Simulation summary

Within rVV10, CH3Cl3Sn (space group Pnma) (at a pressure of 4 GPa) is found to have a calculated band gap of 3.09 eV.
zirconium monosulfide (ZrS) (space group P4/nmm) (ε_biax = +3% in the (110) plane) was studied in PET-MAD-S 1.6 (machine-learned potential), where its volume equals 19.6 Å³ per atom. Measurements on unstrained ZrS (P4/nmm) find a volume of 19.88 Å³/atom (diffraction).
Within DFT (r2SCAN), In2B2PAs3 (space group Cm) (+0.75% biaxial strain in the (010) plane) (remark: doubtful: the gap is so narrow that the bands may be crossed or inverted) is found to have a calculated smallest direct gap of 0.038 eV.
zinc selenide (ZnSe) (space group I4/mmm) was studied in rev-vdW-DF2, where its calculated band gap equals 0.00 eV. Experiment gives ZnSe (F-43m) a band gap of 2.58 eV (298 K, direct).
Within rev-vdW-DF2, Zr2GeBiTe2 (space group P-4m2) is found to have a lowest optical phonon at the zone centre (negative if imaginary) of 64.79 cm⁻¹, a reflectance at 589 nm of 50.48 %, a refractive index at 589 nm of 4.120, an extinction coefficient at 589 nm of 2.658, a refractive index at 193 nm of 1.207 and an extinction coefficient at 193 nm of 2.321.
SbGaCl6 (space group R-3) was studied in GLLB-SC, where its hole mass (harmonic mean over directions) equals 1.619 m_e.
Within DFT (PBEsol), nickel monoaluminide (NiAl) (space group P213) is found to have an energy of formation of -0.65 eV per atom. Measurements on NiAl (Pm-3m) find a formation enthalpy of -0.687 eV per atom (give or take 0.018, at room temperature, by solution calorimetry).
Within SevenNet-l3i5 (machine-learned potential), La3S7Ta (space group Cmcm) is found to have a volume of 25.0 Å³ per atom.
Within HSE12s+SOC, MgScIr4 (space group F-43m) (-1% uniaxial strain along [111]) is found to have a density of states within about 0.2 eV of the Fermi level of 0.699 states/eV per atom.
AtBr2F (space group Cmc21) was studied in DFT (LDA), where its volume equals 26.8 Å³ per atom.
In6AlSb7 (space group R3) was studied in vdW-DF3-opt1, where its lowest optical phonon at the zone centre (negative if imaginary) equals 42.47 cm⁻¹.
Within DFT (PBE), Cr4Ge4Sm3 (space group Immm) is found to have a lattice constant a of 3.923 Å, a lattice constant b of 4.209 Å and a lattice constant c of 26.89 Å.